First-principles data

r2SCAN gives tetragonal CoSc2 [I4/mcm] (no spin) a cell volume per atom of 18.5 Å^3/atom. When CoSc2 (I4/mcm) is measured, the volume is 19.04 Å³/atom (diffraction).
r2SCAN gives rhombohedral Co3Ga3Ge [R-3m] a calculated bandgap energy of 0.00 eV.
r2SCAN predicts that tetragonal C4TaTi4 [I4/m] has a G-modulus of 160 GPa and an elastic modulus (E) of 389 GPa.
r2SCAN predicts that monoclinic ordered LiTe0.5S1.5 [P21/c] has a cell volume per atom of 20.6 Å^3/atom.
r2SCAN predicts that a (0001)-oriented surface of hexagonal Co7Ti [P-6m2] has an E_surf of 2.07 J m⁻².
r2SCAN predicts that a (110)-oriented surface of tetragonal B3Fe5 [I4/mcm] has an E_surf of 2.83 J m⁻².
r²SCAN+rVV10 predicts that SrCd2As2 [P-3m1] has a G-modulus of 33 GPa and an elastic modulus (E) of 82 GPa.
r2SCAN predicts that orthorhombic AlCo3Fe2 [Cmmm] has a bulk elastic modulus of 205 GPa.
r2SCAN gives orthorhombic Ni3Zr2 [Fdd2] a G-modulus of 38 GPa and an elastic modulus (E) of 107 GPa.
r2SCAN gives hexagonal Fe3GeZr2 [P63/mmc] a maximum magnetic moment on an individual atom of 2.34 Bohr magnetons, a magnetisation μ0M of 0.59 T, an absolute value of the spin polarization at EF of 29 % and a ferromagnetic stabilization energy relative to the lowest competing magnetic order of 9 meV per magnetic atom.
a photovoltaic cell's simulation (drift-diffusion, with HSE06's gap and AMSET on r²SCAN's bands) predicts that triclinic ordered GeSe0.75S0.25 [P-1] has a solar cell efficiency of 12.3 %, a solar cell fill factor in sunlight of 75 %, a short-circuit current per unit incident power under solar illumination of 231 mA/W and a Voc under sunlight of 0.71 V.
r²SCAN+rVV10 gives Ge3TeSe2 [P3m1] a cell volume per atom of 24.2 Å^3/atom.